RuAl2 (space group #139), uniaxial strain ∥ [110]: -2.25%
functional: DFT (PBEsol)
volume: 13.5 Å³/atom

WCoPt (space group #44), uniaxial strain ∥ [010]: -1%
functional: r2SCAN meta-GGA
volume: 13.6 Å³/atom

WNi4Al3 (space group #139)
functional: DFT (PBEsol)
volume: 12.3 Å³/atom

PtCd5 (space group #187)
functional: r2SCAN meta-GGA
volume: 19.9 Å³/atom

SrH2S2 (space group #164)
functional: r2SCAN+D3(BJ)
volume: 21.6 Å³/atom

TaW3 (space group #63)
functional: optB88-vdW
volume: 16.6 Å³/atom

rock-salt yttrium monoantimonide (space group #225)
functional: DFT-LDA
volume: 27.9 Å³/atom
measured: volume 29.28 Å³/atom (diffraction)

Hf2TiC3 (space group #139)
functional: r2SCAN meta-GGA
volume: 11.8 Å³/atom